Zn₃CrN₄ (Pmn2₁) by DFT-r2SCAN → K_0 169 GPa
lutetium orthoaluminate perovskite by DFT-HSE06 → formation energy per atom -3.43 eV atom⁻¹
HfNb₂Mo (Immm), (110) surface by DFT-r2SCAN → electron work function 3.94 eV
2H-silver aluminum oxide by DFT-r2SCAN → theoretical density 6.29 g/cm^3, E_hull (compound itself excluded from the hull) -59 meV atom⁻¹, crystal binding energy relative to isolated atoms 5.22 eV atom⁻¹
Sb₃AsTe₃ (R3̄m) by r2SCAN+rVV10 → mean atomic volume 30.6 Å³/atom
rhombohedral Sb2Se3 (R-3m) by r2SCAN+rVV10 → theoretical smallest direct gap 0.15 eV [experiment: Sb2Se3 (phase not stated): smallest direct gap 1.17 eV (polycrystal, stoichiometric)]
Na₂PdS₂ (Cmc2₁), light: 405, lifetime: 1, gap: G0W0, bands: semilocal by a photovoltaic cell's simulation (drift-diffusion, with G0W0's gap and AMSET on r2SCAN's bands) → monochromatic cell efficiency η at 405 nm 52.0 %, open-circuit voltage under 405 nm laser illumination 1.83 V, short-circuit current density J_sc normalized to laser irradiance at 405 nm 321 mA/W, fill factor under 405 nm laser illumination 89 %
NdTiGe (P4/nmm) by DFT-r2SCAN → K_0 79 GPa
Lu₆Ge₄O₁₇ (P2/c), (102̄) surface by DFT-r2SCAN → ionisation energy 6.66 eV
Mg₃NiO₄ (R3̄m), start: r²SCAN+U by G0W0 from r2SCAN+U with spin-orbit coupling → E_g (G0W0+SOC, starting from r2SCAN+U) 5.96 eV, CBM spin splitting (G0W0+SOC, r²SCAN+U starting point) 0.17 eV
TaMo2O6 (P42/mnm) by DFT-HSE06 → theoretical smallest direct gap 1.18 eV
BaMg₂Sb₂ (P3̄m1) by diffusion Monte Carlo on cohesion (with LDA's fixed nodes) → DMC cohesive energy 2.961 eV atom⁻¹
AgCd₂GaSe₄ (I4̄2m) by r2SCAN+rVV10 → magnetic moment per atom 0.00 μB per atom
ordered Rb₀.₅Li₀.₅Cl (Cmcm) by DFT-r2SCAN → magnetic moment per atom 0.00 μB per atom
BaCeAu4Ge4 (P4mm) by DFT-r2SCAN → theoretical density 10.36 g/cm^3, E_hull (compound itself excluded from the hull) 12 meV atom⁻¹, crystal binding energy relative to isolated atoms 4.07 eV atom⁻¹, density of states at the Fermi energy 0.47 per eV per atom
MnCoSb (P6₃/mmc), no spin by DFT-r2SCAN → theoretical density 9.76 g/cm^3, crystal binding energy relative to isolated atoms 2.95 eV atom⁻¹, density of states at the Fermi energy 2.087 per eV per atom
Sc2Ni2Sn (Cmmm) by DFT-r2SCAN → shear elastic modulus 29 GPa, Young's modulus of elasticity 79 GPa
Rb₂LiRuH₆ (P3̄m1) by DFT-r2SCAN (remark: the magnetic order is undecided) → magnetic moment per atom 0.10 μB per atom
AgCr₂S₄ (Fd3̄m) by DFT-r2SCAN → formation energy per atom -0.79 eV atom⁻¹
vanadium(IV) oxide (VO₂) (C2) by DFT-HSE06 → theoretical electronic band gap 1.79 eV [experiment: VO2 (monoclinic M1, P21/c): band gap 0.6 eV]
AgAlGeTe4 (I-4) by DFT-HSE06 → theoretical smallest direct gap 1.73 eV
CaMn₂SnO₆ (R3) by DFT-HSE06 → magnetic moment per atom 0.00 μB per atom
YMn₂GeSi (I4mm) by DFT-r2SCAN → formation energy per atom -0.60 eV atom⁻¹
Tc₂FeAl₃ (Pmmm) by DFT-r2SCAN → theoretical density 6.66 g/cm^3, E_hull (compound itself excluded from the hull) 149 meV atom⁻¹, crystal binding energy relative to isolated atoms 4.95 eV atom⁻¹, density of states at the Fermi energy 0.54 per eV per atom
Ti2MoTl (P4/mmm) by r2SCAN, harmonic → min ω_opt(Γ) (r2SCAN, < 0 if imaginary) 105 cm-1, highest q = 0 phonon frequency from the analytic part of the r2SCAN dynamical matrix 295 cm-1, ω_min at cell-doubling q-points (r2SCAN, negative if imaginary) 46 cm-1, softest unstable phonon frequency calculated with the r2SCAN functional (negative, or 0 if there is none) 0 cm-1, max. phonon freq. (r2SCAN) 301 cm-1, phonon DOS centroid (r2SCAN) 173 cm-1
NbVB₄ (P6/mmm) by DFT-r2SCAN → theoretical electronic band gap 0.00 eV
Ir₆Sn₅B₂ (P6̄2m) by DFT-r2SCAN → shear elastic modulus 72 GPa, Young's modulus of elasticity 193 GPa
Ca₂AuSi₂ (C2/m), (001) surface by DFT-r2SCAN → γ_surf 0.91 J m-2
Ca2WMoO8 (I-4) by DFT-r2SCAN → theoretical electronic band gap 4.04 eV
alpha-gallium orthophosphate by G0W0 from r2SCAN (with r2SCAN's spin-orbit coupling added) → theoretical direct bandgap E_g,dir (G0W0 with SOC) 8.44 eV, theoretical G0W0+SOC direct–fundamental gap difference 0.14 eV
Nb₅Ga₃H (I4/mcm), no spin by DFT-r2SCAN → formation energy per atom -0.45 eV atom⁻¹
nickeline (nickel monoarsenide) (P6₃/mmc), (101̄1) surface, no spin by DFT-r2SCAN → electron work function 4.92 eV